Compound; Symmetry; System; Theory; Remark; Result; measured
HfZr₂N₃ (hafnium zirconium nitride); P2₁/m; uniaxial [100] strain of +0.5%; DFT-PBE; -; "D(E) averaged from about 0.4 eV below to about 0.4 eV above E_F 0.313 states/eV per atom; strain energy per atom 0.309 meV/atom; tension-positive uniaxial stress 1.762 GPa"; -
w-boron nitride; P6₃mc; uniaxial [0001] strain of +1%; PBE+D3(BJ); without LO-TO splitting; maximum zone-center phonon frequency (no LO-TO splitting) 1114 1/cm; unstrained BN (hexagonal, AA' stacking, P63/mmc): highest zone-centre phonon 1366 cm⁻¹ (Raman spectroscopy)